When HgZn2SeTe2 [P3m1, no. 156] is calculated with PBEsol, the lattice parameter along the a axis is 4.285 Å and the unit-cell edge length c is 10.61 Å.
We ran PBEsol on a C atom occupying a N lattice site (site 2 of 4) in Ge3Si3N8 [C2, no. 5] (1 in 16) and found that its lattice parameter along the a axis is 9.453 Å, its b lattice parameter is 6.663 Å, its unit-cell edge length c is 6.605 Å, its mean dopant–neighbour distance over the 3 closest atoms is 1.863 Å and its relative change in volume per atom is 1.151 %.
We ran PBEsol on Ba2ZrTiO6 [Amm2, no. 38] and found that its lattice parameter along the a axis is 8.063 Å, its b lattice parameter is 5.832 Å and its unit-cell edge length c is 5.869 Å.
When a Se atom occupying a Sb lattice site in zinc-blende gallium antimonide (1 in 16) is calculated with PBE, the lattice parameter along the a axis is 6.211 Å, the mean dopant–neighbour distance over the 4 closest atoms is 2.658 Å and the relative change in volume per atom is -0.027 %.
We ran PBEsol on As substituting for Te (site 2 of 3) in Sn3GeTe4 [Cm] (under +1.2% of biaxial strain in the (10-10) plane ({211} on the underlying cubic axes), 12.5% As) and found that its lattice parameter along the a axis is 8.646 Å, its b lattice parameter is 8.865 Å, its unit-cell edge length c is 6.194 Å, its mean dopant–neighbour distance over the 6 closest atoms is 2.970 Å and its relative change in volume per atom is -2.579 %.
We ran PBE on a Cu atom occupying a Zn lattice site (site 2 of 6) in Zn6S5Te [P3m1, no. 156] (1 in 18) and found that its lattice parameter along the a axis is 3.900 Å, its unit-cell edge length c is 19.51 Å, its mean dopant–neighbour distance over the 4 closest atoms is 2.339 Å and its relative change in volume per atom is -1.272 %.
We ran PBEsol on a Sn atom occupying a Ni lattice site in pyrite-type nickel disulfide (1 in 8) and found that its lattice parameter along the a axis is 5.633 Å, its mean dopant–neighbour distance over the 6 closest atoms is 2.606 Å and its relative change in volume per atom is 6.266 %.
When a B atom occupying a Si lattice site (4-fold site) in Si3Se2O4 [C2, no. 5] (1 in 9) is calculated with PBE, the lattice parameter along the a axis is 5.285 Å, the b lattice parameter is 10.40 Å, the unit-cell edge length c is 5.843 Å, the mean dopant–neighbour distance over the 2 closest atoms is 1.417 Å and the relative change in volume per atom is -1.975 %.
We ran PBE on SnGe2Si2 [Cm, no. 8] and found that its lattice parameter along the a axis is 7.145 Å, its b lattice parameter is 4.130 Å and its unit-cell edge length c is 16.96 Å.
We ran LDA on Zn4S3Se [P3m1, no. 156] and found that its lattice parameter along the a axis is 3.786 Å and its unit-cell edge length c is 12.42 Å.
When Zn3InGaO6 [R3m, no. 160] is calculated with PBE, the lattice parameter along the a axis is 3.339 Å and the unit-cell edge length c is 42.05 Å.
We ran r2SCAN on Na7Al3O8 [P-1] and found that its lattice parameter along the a axis is 5.836 Å, its b lattice parameter is 7.929 Å and its unit-cell edge length c is 11.27 Å. Experimentally, Na7Al3O8 (P-1) has a = 7.972, b = 5.851, c = 11.272 Å (X-ray diffraction, on the paper's own axes).
We ran PBEsol on In2GaN2As [C2, no. 5] and found that its lattice parameter along the a axis is 5.134 Å, its b lattice parameter is 15.97 Å and its unit-cell edge length c is 3.518 Å.
We ran PBEsol on a film, in (100) orientation, of MgZn2Te3 (about 11 Å thick ({110} on the underlying cubic axes)) and found that its lattice parameter along the a axis is 6.216 Å, its b lattice parameter is 13.14 Å, its mean NN distance is 2.624 Å and its out-of-plane distance between the outermost atoms is 9.271 Å.
When Mg substituting for Cu in CuCd2GaS4 [I-42m] (1 in 5) is calculated with r2SCAN, the lattice parameter along the a axis is 5.597 Å, the unit-cell edge length c is 11.39 Å, the mean dopant–neighbour distance over the 4 closest atoms is 2.471 Å and the relative change in volume per atom is 2.276 %.
When an As atom occupying a S lattice site (site 3 of 3) in Sn2S3Se [P3m1, no. 156] (1 in 12) is calculated with PBE+D3(BJ), the lattice parameter along the a axis is 3.753 Å, the unit-cell edge length c is 11.23 Å, the mean dopant–neighbour distance over the 3 closest atoms is 2.698 Å and the relative change in volume per atom is -2.031 %.
We ran PBEsol on wurtzite AlP [P63mc] and found that its lattice parameter along the a axis is 3.861 Å, its unit-cell edge length c is 6.339 Å, its density is 2.352 g/cc, its mean NN distance is 2.366 Å and its minimum interatomic distance is 2.366 Å. When AlP (cubic, F-43m) is measured, the density is 2.4 g/cm³ (300 K).
We ran PBE on a Sn atom occupying an In lattice site in CuPt-ordered InAlP2 (1 in 13) and found that its lattice parameter along the a axis is 4.045 Å, its unit-cell edge length c is 19.97 Å, its mean dopant–neighbour distance over the 4 closest atoms is 2.554 Å and its relative change in volume per atom is 0.320 %.
We ran PBEsol on Cd5S3Se2 [R3m, no. 160] and found that its lattice parameter along the a axis is 4.188 Å and its unit-cell edge length c is 51.38 Å.
When Sb substituting for Te (site 1 of 4) in WMoTe4 [P21/m] (12.5% Sb) is calculated with PBE+D3(BJ), the lattice parameter along the a axis is 6.311 Å, the b lattice parameter is 3.460 Å, the unit-cell edge length c is 13.09 Å, the mean dopant–neighbour distance over the 3 closest atoms is 2.748 Å and the relative change in volume per atom is -2.184 %.
We ran PBEsol on a C atom occupying a P lattice site in In6P3SbAs2 [P31m, no. 157] (1 in 9) and found that its lattice parameter along the a axis is 7.294 Å, its unit-cell edge length c is 7.016 Å, its mean dopant–neighbour distance over the 4 closest atoms is 2.223 Å and its relative change in volume per atom is -2.947 %.
We ran PBEsol on a Mn atom occupying a Zn lattice site (site 2 of 2) in MgCdZn4O6 [Pmm2, no. 25] (1 in 8) and found that its lattice parameter along the a axis is 3.283 Å, its b lattice parameter is 9.980 Å, its unit-cell edge length c is 4.597 Å, its mean dopant–neighbour distance over the 4 closest atoms is 2.004 Å and its relative change in volume per atom is 0.584 %.
When a Ca atom occupying an Y lattice site in YAlO3 (yttrium orthoaluminate) [R32, no. 155] (1 in 8) is calculated with r2SCAN, the lattice parameter along the a axis is 5.358 Å, the unit-cell edge length c is 13.68 Å, the mean dopant–neighbour distance over the 6 closest atoms is 2.364 Å and the relative change in volume per atom is -0.196 %.
We ran PBE on a Se atom occupying a S lattice site in AgBiS [Pnma, no. 62] (1 in 8) and found that its lattice parameter along the a axis is 12.53 Å, its b lattice parameter is 4.413 Å, its unit-cell edge length c is 6.420 Å, its mean dopant–neighbour distance over the 4 closest atoms is 2.671 Å and its relative change in volume per atom is 1.083 %.
When a Pt atom occupying a Co lattice site in TiMoCo [Ima2, no. 46] (1 in 8) is calculated with PBEsol, the lattice parameter along the a axis is 4.831 Å, the b lattice parameter is 5.882 Å, the unit-cell edge length c is 5.925 Å, the mean dopant–neighbour distance over the 10 closest atoms is 2.578 Å and the relative change in volume per atom is 2.274 %.
When a Si atom occupying a Ge lattice site in Co2Si-type dinickel germanide (25% Si) is calculated with PBE, the lattice parameter along the a axis is 5.150 Å, the b lattice parameter is 3.802 Å, the unit-cell edge length c is 7.222 Å, the mean dopant–neighbour distance over the 10 closest atoms is 2.455 Å and the relative change in volume per atom is -1.838 %.
When Nb substituting for Hf (next to 4 Se and 2 Te) in Hf2TeSe3 [P-3m1] (8.33% Nb) is calculated with r²SCAN+D3(BJ), the lattice parameter along the a axis is 7.541 Å, the unit-cell edge length c is 6.422 Å, the mean dopant–neighbour distance over the 6 closest atoms is 2.691 Å and the relative change in volume per atom is -1.403 %.
When InGaN2 [P3m1] (under +0.75% of biaxial strain in the (0001) plane (on the ordered crystal's own axes)) is calculated with LDA, the lattice parameter along the a axis is 3.349 Å and the unit-cell edge length c is 5.419 Å.
When a Cs atom occupying a Rb lattice site in B2 rubidium iodide (1 in 16) is calculated with PBEsol, the lattice parameter along the a axis is 4.364 Å, the mean dopant–neighbour distance over the 8 closest atoms is 3.820 Å and the relative change in volume per atom is 0.776 %.
We ran r2SCAN on M'-yttrium tantalate [P2/c, no. 13] and found that its lattice parameter along the a axis is 5.121 Å, its b lattice parameter is 5.466 Å and its unit-cell edge length c is 5.311 Å. Experimentally, it has a = 5.109, c = 5.296 Å (powder, synchrotron X-ray diffraction, on the paper's own axes).
When Ga2PSb [P-4m2, no. 115] is calculated with PBE, the lattice parameter along the a axis is 4.138 Å and the unit-cell edge length c is 5.878 Å.
We ran PBE+D3(BJ) on a Pb atom occupying a Bi lattice site in demicheleite-(Cl) (bismuth sulfide chloride) (1 in 8) and found that its lattice parameter along the a axis is 7.917 Å, its b lattice parameter is 4.011 Å, its unit-cell edge length c is 9.481 Å, its mean dopant–neighbour distance over the 5 closest atoms is 2.869 Å and its relative change in volume per atom is -0.640 %.